Computed values

We ran LDA on a (001) film of MnO (roughly 11 angstroms thick) (remark: not the ground state) and found that its work function is 3.51 eV.
When a (110)-oriented surface of Al₅Cu₃Ru₂ in C2/m (slab thickness = 7.9 Å) is calculated with GGA-PBEsol, the work function is 4.55 eV.
We ran GGA-PBE on a (010)-oriented surface of Nb₂TaN₃ in Amm2 (slab thickness = 5.9 Å) and found that its work function is 4.14 eV.
We ran GGA-PBEsol on a (110)-oriented surface of B2 ZnTi in Pm3̄m (slab thickness = 6.6 Å) and found that its work function is 4.43 eV.
When the (001) surface of Zn2As3I in C2/c (15.4 Å film) is calculated with GGA-PBE, the work function is 4.74 eV.
When a (001)-oriented surface of FeB-type HfSi in Pnma (slab thickness = 5.2 Å) is calculated with GGA-PBE, the work function is 4.15 eV.
When a (001)-oriented surface of PdPtSi₂ in P2₁/m (slab thickness = 18.2 Å) is calculated with r²SCAN, the work function is 4.78 eV.
We ran GGA-PBEsol on a (010)-oriented surface of MoTi in Cmmm (slab thickness = 13.8 Å) and found that its work function is 4.76 eV.
When a (101)-oriented surface of L10 PtPd (slab thickness = 11.2 Å) is calculated with LDA, the work function is 5.79 eV.
As measured, the (111) surface of Pd (Fm-3m) has a work function of 5.67 eV ((111) face, from a review of measurements). We ran RPBE on a (111)-oriented surface of Pd (slab thickness = 11.2 Å) and found that its work function is 4.85 eV.
We ran GGA-PBEsol on a (100)-oriented surface of NiPtGe in I4̄m2 (slab thickness = 5.8 Å) and found that its work function is 4.75 eV.
When a (001)-oriented surface of TiSe in Pnma (slab thickness = 6.2 Å) is calculated with GGA-PBE, the work function is 3.93 eV.
In experiments on TiSi2 (Fddd), the work function is 4.53 eV (photoemission in ultrahigh vacuum). We ran GGA-PBE on a (100)-oriented surface of C49-TiSi₂ (slab thickness = 5.3 Å) and found that its work function is 4.48 eV.
When a (112̄0)-oriented surface of TiZrC₂ in R3̄m (slab thickness = 9.6 Å) is calculated with GGA-PBE, the work function is 3.42 eV.
When a (001)-oriented surface of NaCl-type AlAs (slab thickness = 15.8 Å) is calculated with MS2, the work function is 4.74 eV.
We ran GGA-PBE on a (112̄0)-oriented surface of TaSiC₂ in P6₃mc (slab thickness = 6.4 Å) and found that its work function is 3.96 eV.
We ran optB88-vdW on a (001)-oriented surface of TiWO₄ in P2₁/c (slab thickness = 7.5 Å) and found that its work function is 4.59 eV.
When a (101̄1)-oriented surface of GeSb₂Se₂Te₂ in R3̄m (slab thickness = 7.1 Å) is calculated with GGA-PBEsol, the work function is 4.60 eV.
We ran vdW-DF-C09 on a (100)-oriented surface of Pt₂GeSi in Pmma (slab thickness = 7.3 Å) and found that its work function is 4.99 eV.
When a (100) film of PtSi (roughly 11 angstroms thick) is calculated with GGA-PBEsol, the work function is 5.00 eV.
When a (010)-oriented surface of MoWTa₂N₄ in Cm (slab thickness = 7.6 Å) is calculated with GGA-PBEsol, the work function is 3.96 eV.
When a Se dopant on a Br site in a sheet of Y₂C₂IBr (1 of 4 replaced) is calculated with r²SCAN (remark: doubtful), the work function is 4.14 eV.
When a (001) film of MoW₂ (thickness ~14 Å, Ru replacing the outermost W atoms) is calculated with r²SCAN, the work function is 4.32 eV.
When a (112̄0)-oriented surface of WTaC in P3m1 (slab thickness = 9.2 Å) is calculated with GGA-PBEsol, the work function is 4.07 eV.